Calculations on zinc selenide (ZnSe) (R3m) with PBEsol yield a C13 of 38.01 GPa, a C33 of 122.0 GPa, a C44 of 24.02 GPa, an isotropic Poisson ratio (VRH) of 0.309, a polycrystalline longitudinal elastic wave velocity v$_l$ of 4.379 km s⁻¹ and a v$_t$ (polycrystal) of 2.303 km s⁻¹. Measurements on ZnSe (F-43m) find a longitudinal speed of sound of 4.37 km/s and a transverse speed of sound of 2.46 km/s. Measurements on ZnSe (sphalerite, F-43m) find a Poisson's ratio of 0.28 (CVD material). Calculations on FeCu$_2$ (P2$_1$/m) ([100]–[010] shear strain: +4.5%) with MGGAC (remark: not the ground state) yield a computed energy gap of 0.00 eV. With LDA, we obtain for magnesium germanium arsenide (MgGeAs$_2$) (I$\bar{4}$2d) (+1.2% biaxial strain parallel to (100)) a directional harmonic mean hole mass ⟨1/m$_h$*⟩⁻¹ of 0.115 m_0. With HSE06, we obtain for Nb$_3$Mo$_{13}$ (Amm2) ((001) in-plane biaxial strain of -2.4%, no out-of-plane cell relaxation) a density of states within about 0.4 eV of the Fermi energy of 0.415 states/eV per atom, a strain energy E$_s$ of 37.27 meV/atom and a direction-averaged in-plane stress σ$_{ip}$ (positive for tension) of -16.77 GPa. Calculations on hanawaltite (Hg$_7$O$_3$Cl$_2$) (+1% biaxial strain parallel to (001)) with LDA (remark: doubtful: it relaxed to a cell whose proportions differ from the given one's by over 8%) yield a computed energy gap of 0.71 eV. Calculations on W$_6$Mo$_3$Cr$_3$C$_7$N$_5$ (P1) with MACE-MPA-0 (machine-learned potential) yield a cell volume per atom of 9.8 A^3/atom. With HSE06, we obtain for Ca4RuO6 (R-3c) (-2.4% uniaxial strain along [0001]) a computed energy gap of 1.57 eV. Calculations on C6H9N3O2 (P21) with rVV10 yield an incompressibility of 19 GPa. Measurements on C6H9N3O2 (P21) find a bulk modulus of 11.6 GPa (single crystal, 298 K, high-pressure single-crystal X-ray diffraction). Calculations on Co$_3$PdGe$_4$ (C2/m) with LDA (remark: doubtful: it includes the strain energy of another functional's geometry) yield a ΔH$_f$ of -0.32 eV atom⁻¹. Calculations on K$_2$Al$_3$ (I4/mmm) with PET-OMat-S (machine-learned potential) yield a ΔH$_f$ of 0.03 eV atom⁻¹. With HSE06, we obtain for Fe10CoPd (C2/m) (+2% uniaxial strain along [010]) a magnetic moment of 2.60 μB per atom. Calculations on niobium gallium carbide (Nb$_2$GaC) (R3m) with r²SCAN+SOC yield a cell volume per atom of 14.4 A^3/atom. With SevenNet-l3i5 (machine-learned potential), we obtain for Ni$_{12}$In$_3$Sn (P4/mmm) a cell volume per atom of 13.0 A^3/atom. Calculations on Ba$_2$LaAcO$_4$I$_2$ (Amm2) with r²SCAN yield a lattice parameter a of 6.108 Å, a unit-cell edge length b of 6.108 Å, a lattice parameter c of 14.34 Å, a mass per unit volume of 5.951 g/cm^3 and an avg. NN distance r$_{NN}$ of 2.689 Å. Calculations on Hg3Zn5S7Se (P3m1) with PET-MAD-S 1.6 (machine-learned potential) yield a wavenumber of the lowest-lying optical phonon at the Brillouin zone centre (negative if imaginary) of 16.76 1/cm. Calculations on RhPt$_5$Cu$_4$ (P4/mmm) with SOGGA (remark: doubtful: it includes the strain energy of another functional's geometry) yield a ΔH$_f$ of -0.08 eV atom⁻¹. With r²SCAN, we obtain for In$_3$GaAl$_2$Sb$_6$ (Pmm2) a cell volume per atom of 32.1 A^3/atom. With PBEsol, we obtain for Fr$_2$PdF$_5$ (P4/mmm) (-0.5% biaxial strain parallel to (001)) a density of states within about 0.2 eV of the Fermi energy of 0.071 states/eV per atom, a strain energy E$_s$ of 0.377 meV/atom and a direction-averaged in-plane stress σ$_{ip}$ (positive for tension) of -0.189 GPa. Calculations on Ba$_3$SrGe$_2$O$_6$ (P$\bar{3}$m1) ((10$\bar{1}$0) in-plane biaxial strain of +2%, no out-of-plane cell relaxation) with optB86b-vdW yield a computed energy gap of 2.24 eV. With MGGAC, we obtain for Ir$_8$Ge (I4/mmm) ((110) in-plane biaxial strain of +3%, no out-of-plane cell relaxation) a density of states within about 0.2 eV of the Fermi energy of 1.156 states/eV per atom. Calculations on Ti$_2$Nb$_2$MoNi (P4mm) with HSE06 yield a density of states within about 0.2 eV of the Fermi energy of 0.794 states/eV per atom. Calculations on Rh4IrPtAl6 (P4/mmm) with r²SCAN (remark: doubtful: it includes the strain energy of another functional's geometry) yield a ΔH$_f$ of -1.12 eV atom⁻¹. Calculations on alpha-AgSbS2 (C2/c) (started as C2) with PBE0 yield a computed energy gap of 2.81 eV. In the lab, it shows a band gap of 1.7 eV (miargyrite). With r²SCAN-L, we obtain for Mo4GaGeC2 (P-6m2) a cell volume per atom of 13.4 A^3/atom.